When CdIr2Sn2 in P-3m1, #164 is calculated with DFT (PBEsol), the average DOS within approximately ±0.2 eV of the Fermi level is 0.432 states/eV per atom, the polycrystalline shear modulus in the Voigt-Reuss-Hill approximation is 51.00 GPa, the modulus of elasticity (Hill average) is 137.4 GPa, the C11 is 202.8 GPa, the C12 is 113.0 GPa and the C13 is 116.8 GPa.
We ran r2SCAN+rVV10 on TaNiAl in P-6m2, #187 and found that its average DOS within approximately ±0.2 eV of the Fermi level is 0.794 states/eV per atom and its average vF is 2.380 10⁵ m/s.
When Re2SSeTe2 in P3m1, #156 is calculated with mTASK, the average DOS within approximately ±0.2 eV of the Fermi level is 0.444 states/eV per atom and the largest atomic spin magnetic moment is 1.041 μ_B.
We ran HSE06 hybrid DFT on YRuAl2 in Cmcm, #63 and found that its average DOS within approximately ±0.2 eV of the Fermi level is 0.553 states/eV per atom.
We ran vdW-DF3-opt2 on MgLaAg2Al in I-4m2, #119 and found that its average DOS within approximately ±0.2 eV of the Fermi level is 0.789 states/eV per atom.
We ran DFT (PBEsol) on tetragonal SrRuO3 in I4/mcm, #140 (+1% biaxial strain parallel to (110), zero out-of-plane strain) and found that its average DOS within approximately ±0.2 eV of the Fermi level is 0.506 states/eV per atom, its spin polarization around the Fermi energy is -18.59 %, its largest atomic spin magnetic moment is 1.002 μ_B, its E(ε) − E(0) is 3.177 meV atom⁻¹ and its average in-plane stress (tensile positive) is 4.306 GPa. Measurements on unstrained SrRuO3 (Pnma) find an ordered moment of 1.4 μB (for Ru, neutron powder diffraction).
When Ti2P in P-62m is calculated with HISS, the average DOS within approximately ±0.2 eV of the Fermi level is 0.585 states/eV per atom.
When YAuGa in P63/mmc is calculated with SCAN, the average DOS within approximately ±0.2 eV of the Fermi level is 0.431 states/eV per atom.
We ran vdW-DF-cx on ordered Hf0.5Zr1.5Ag in P4mm, #99 and found that its average DOS within approximately ±0.2 eV of the Fermi level is 0.615 states/eV per atom.
When MgPd5 in Cmmm (at 4.5 GPa) is calculated with DFT (PBEsol), the average DOS within approximately ±0.2 eV of the Fermi level is 1.005 states/eV per atom.
We ran r2SCAN+SOC on Ru2CuAl6 in P-3m1 and found that its average DOS within approximately ±0.2 eV of the Fermi level is 0.407 states/eV per atom.
When Ag in Fm-3m, #225 (+1% [110] uniaxial strain) is calculated with SCC-DFTB (tight binding), the average DOS within approximately ±0.2 eV of the Fermi level is 0.338 states/eV per atom, the average vF is 11.67 10⁵ m/s, the E(ε) − E(0) is 0.267 meV atom⁻¹ and the applied uniaxial stress (σ > 0 for tension) is 0.477 GPa.
When Mg2Sc2Zr in I4/mmm, #139 is calculated with DFT (PBEsol), the average DOS within approximately ±0.2 eV of the Fermi level is 0.943 states/eV per atom, the polycrystalline shear modulus in the Voigt-Reuss-Hill approximation is 34.16 GPa, the modulus of elasticity (Hill average) is 84.89 GPa, the C11 is 108.1 GPa, the C12 is 16.15 GPa and the C13 is 42.34 GPa.
When Zr2InN in P63/mmc (+1.5% biaxial strain in the (0001) plane, other dimensions held) is calculated with WC, the average DOS within approximately ±0.2 eV of the Fermi level is 0.445 states/eV per atom.
We ran DFT-LDA on V5Fe in Cmmm, #65 and found that its average DOS within approximately ±0.2 eV of the Fermi level is 0.962 states/eV per atom.
We ran DFT-LDA on FeSi in Pm-3m, #221 (under an applied pressure of 3 GPa) and found that its average DOS within approximately ±0.2 eV of the Fermi level is 0.358 states/eV per atom and its average vF is 2.028 10⁵ m/s.
We ran HSE06 hybrid DFT on HfZrPt2Ga4 in Amm2, #38 and found that its average DOS within approximately ±0.2 eV of the Fermi level is 0.272 states/eV per atom.
We ran HSE06 hybrid DFT on LaZn3 in Pmmn and found that its average DOS within approximately ±0.2 eV of the Fermi level is 0.571 states/eV per atom.
When Mo6AgNi in Pm-3 is calculated with r2SCAN meta-GGA (remark: doubtful), the average DOS within approximately ±0.2 eV of the Fermi level is 0.908 states/eV per atom.
We ran r2SCAN+rVV10 on Ni5InTe in P4/mmm and found that its average DOS within approximately ±0.2 eV of the Fermi level is 0.563 states/eV per atom.
We ran r2SCAN meta-GGA on MoRu3 in I4/mmm, #139 and found that its average DOS within approximately ±0.2 eV of the Fermi level is 0.852 states/eV per atom, its average vF is 5.186 10⁵ m/s, its polarization-averaged intraband plasma energy is 7.351 eV, its ħω_p,ab is 7.164 eV, its c-axis Drude plasma frequency is 7.712 eV and its direction-averaged ρλ is 5.923 10⁻¹⁶ Ω m².
We ran mBEEF on Ta2Si in P-3m1, #164 (-3% biaxial strain parallel to (10-10), zero out-of-plane strain) and found that its average DOS within approximately ±0.2 eV of the Fermi level is 0.394 states/eV per atom, its average vF is 5.923 10⁵ m/s, its E(ε) − E(0) is 43.13 meV atom⁻¹ and its average in-plane stress (tensile positive) is -14.51 GPa.
When NbCo4Al5 in P4/mmm, #123 is calculated with r2SCAN meta-GGA, the average DOS within approximately ±0.2 eV of the Fermi level is 0.471 states/eV per atom.
We ran DFT (PBEsol) on VW2 in I4/mmm, #139 (+4.5% shear deformation between [001] and [110]) and found that its average DOS within approximately ±0.2 eV of the Fermi level is 0.454 states/eV per atom, its average vF is 6.866 10⁵ m/s, its E(ε) − E(0) is 9.663 meV atom⁻¹ and its shear stress component is 4.565 GPa.